DFT results

Compound  Space group  System  Method  Calculated minimum direct band gap [eV]  experiment
Ge₃Si  P6̄m2  under uniaxial strain of +1% in the [0001] direction  PBE0  1.514  -
Li₂OSeZn  P4/mmm  under uniaxial strain of -1.2% in the [100] direction  PBE0  2.118  -
O₈SiSn₃  P2/m  under 10 GPa  GGA-PBEsol  1.876  -
indium(I) chloride  Cmcm  under uniaxial strain of +2.4% in the [010] direction  HSE06@PBE  1.544  -
rock-salt LiCl  Fm-3m  +1% biaxial strain in the (001) plane  GGA-PBEsol  6.206  unstrained LiCl (rock salt, Fm-3m): band gap 9.4 eV (mostly low-temperature values)
chalcopyrite magnesium silicon nitride  -  -  HSE06@PBE  4.975  MgSiN2 (Pna21): smallest direct gap 6.35 eV (film, optical transmittance)
Cd₃SSe₂  P3m1  -  HSE06@PBE  1.340  -
GeSeSnTe  Pmn2₁  -  GLLB-SC  0.830  -
Al₄AsP₂Sb  Pmm2  -  PBE+D3(BJ)+SOC  0.679  -
O₆PbSr₂Ti  P4/mmm  -  MS2  2.005  -
Mg₂SSe₃Zn₂  P3m1  biaxially strained by +1% in the (0001) plane, cell otherwise fixed  PBE0@PBE  3.574  -
15R-SiC  R3m  -  GGA-PBEsol  3.149  SiC (cubic, F-43m): smallest direct gap 6.0 eV (300 K)
Na2PtO3  Fddd  -1% biaxial strain in the (001) plane  HSE06@PBE  3.259  -
vacancy-ordered double perovskite cesium hexachlorotellurate  Fm3̄m  (001)-plane biaxial strain: +1%  HSE06@PBE  3.667  -
indium(I) iodide  Cmcm  -  GW (G0W0@PBEsol)  1.890  -
MgO₃Zn₂  Cm  (010)-plane biaxial strain: +1%  HSE06@PBE  3.074  MgO3Zn2 (alloy, P63mc): band gap 3.99 eV (film, optical transmission)
Al₄B₃P₇  Cm  -  GGA-PBE  0.916  -
PtS₄Se₂Sn₂  P3̄m1  -  HSE06@PBE  1.835  -
AlB₂N₃  P3m1  -  GW (G0W0@PBE)  6.458  -
Cs₂HfS₃  P2₁/m  under uniaxial strain of -1.5% in the [001] direction  GGA-PBE  1.553  -
MgO₂Zn  Cm  -  HSE06@PBE  3.890  MgO2Zn (alloy, P63mc): band gap 4.5 eV (film)
Al₃La₃N₂O₆  Cm  under uniaxial strain of +2.4% in the [001] direction  HSE06@PBE  3.723  -
yttrium oxyiodide  P4/nmm  -  optB88-vdW  3.644  -
platinum diselenide  -  atomically thin sheet  GGA-PBEsol  1.531  -